CuAu-ordered Ga₂AsP [P4̄m2, no. 115] by r2SCAN -> calculated bandgap 1.55 eV [lab value: Ga2AsP (alloy, F-43m): band gap = 2.0 eV (300 K)]
stibnite Sb2S3 [Pnma] by an optimally tuned hybrid with spin-orbit coupling -> calculated bandgap 1.79 eV [lab value: band gap = 1.72 eV (orthorhombic, 298 K, direct)]